rhombohedral Pb$_4$S$_4$SeSn (R$\bar{3}$m) (-2% (0001) biaxial strain) was studied in PET-MAD-S 1.6 (machine-learned potential) (remark: without LO-TO splitting), where its highest zone-center phonon equals 256 cm-1.
orthorhombic CoSi (Pnma) (-2.4% (001) biaxial strain) was studied in MACE-MPA-0 (machine-learned potential) (remark: without LO-TO splitting), where its highest zone-center phonon equals 410 cm-1. Experiment gives unstrained CoSi (P213) a highest zone-centre phonon of 420 cm⁻¹ (single crystal, infrared reflectivity).
Within Stillinger-Weber (force field), trigonal ordered Cd$_{0.75}$Hg$_{0.25}$S$_{0.75}$Te$_{0.25}$ (P3m1) (remark: without LO-TO splitting) is found to have a highest zone-center phonon of 363 cm-1.
trigonal Au$_3$CsTe$_2$ (P$\bar{3}$m1) was studied in GGA-PBEsol (remark: without LO-TO splitting), where its highest zone-center phonon equals 202 cm-1.